* CeCoSi (space group P4/nmm), +1.5% strain applied along the [001] axis: DFT-LDA theoretical bandgap energy 0.0 eV [experiment: unstrained CeCoSi (P4/nmm): band gap = 0 eV (a metal, no gap)]
* Ag₂HgGeO₄ (space group Fmm2): HSE06 hybrid DFT theoretical bandgap energy 0.9 eV
* CaCoF6 (space group R-3m), on the lattice of BaCoF6: HSE06 hybrid DFT theoretical bandgap energy 2.7 eV
* ruthenium tetroxide (space group C2/c), external pressure of 1.5 GPa: r2SCAN+D3(BJ) theoretical bandgap energy 2.5 eV
* Ti2VMoSe8 (space group Cm): PBEsol+DMFT theoretical bandgap energy 0.0 eV
* YPb₃ (space group Pm3̄m): DFT (PBEsol) theoretical bandgap energy 0.0 eV [experiment: band gap = 0 eV (L1_2, a metal, no gap)]
* Mg₄ZnSSe₄ (space group P1), -1% strain applied along the [001] axis: TASK theoretical bandgap energy 4.6 eV
* Zr₂GeSb₃ (space group P4̄m2): N12-SX theoretical bandgap energy 0.0 eV
* CuAl8 (space group I4/mmm), +2% biaxial strain in the (001) plane: HSE06 hybrid DFT theoretical bandgap energy 0.0 eV
* SbSeI (space group Pnma), +2.25% biaxial strain in the (001) plane, other dimensions held: DFT-LDA (remark: doubtful: the k-points may have missed a band edge, or a crossing of bands) theoretical bandgap energy 1.2 eV [experiment: unstrained SbSeI (Pnma): band gap = 1.7 eV (powder, diffuse reflectance)]
* KNaCu₂TeSe (space group P3̄m1), sheared by +3.6% between the [112̄0] and [11̄00] axes: DFT (PBEsol) theoretical bandgap energy 0.0 eV
* LaAu2GaO4 (space group C2/m), on the lattice of LaAu2AlO4: HSE06 hybrid DFT theoretical bandgap energy 2.0 eV
* Zr₂NbW₈ (space group C2/m), external pressure of 6 GPa: DFT (PBEsol) theoretical bandgap energy 0.0 eV
* ZrAuAg (space group I4mm): optB86b-vdW+SOC theoretical bandgap energy 0.0 eV
* Sb₃Ga₃N₅As (space group P3m1): SCAN+rVV10 theoretical bandgap energy 0.0 eV
* HfZrNbN₃ (space group P3m1): HSE06 hybrid DFT theoretical bandgap energy 0.0 eV
* TaPCl (space group Cm), +2% biaxial strain parallel to (001), zero out-of-plane strain: vdW-DF-C09 theoretical bandgap energy 0.0 eV
* Sn2S3Se (space group C2/m), +2% biaxial strain in the (001) plane: rev-vdW-DF2 theoretical bandgap energy 0.5 eV
* Cu₂SiSe₃ (space group P2₁/c), (001) biaxial strain, ε = -0.75%: HSE06 hybrid DFT (remark: doubtful: the k-points may have missed a band edge, or a crossing of bands) theoretical bandgap energy 2.0 eV
* N₂Se₃O (space group Cc): HSE06+D3(BJ) theoretical bandgap energy 2.3 eV
* FeB-type titanium monoboride, +4.5% strain applied along the [100] axis: PBEsol+DMFT theoretical bandgap energy 0.0 eV [experiment: unstrained TiB (Pnma): band gap = 0 eV (a metal, no gap)]
* Zr₂Zn₃Ga (space group Fmmm): DFT-LDA theoretical bandgap energy 0.0 eV
* Li₃CeSb₂ (space group P3̄m1), sheared by +2.4% between the [112̄0] and [11̄00] axes: B1WC theoretical bandgap energy 0.5 eV
* LiMoPO (space group Pmma), -2.4% biaxial strain in the (100) plane: OFR2 theoretical bandgap energy 0.0 eV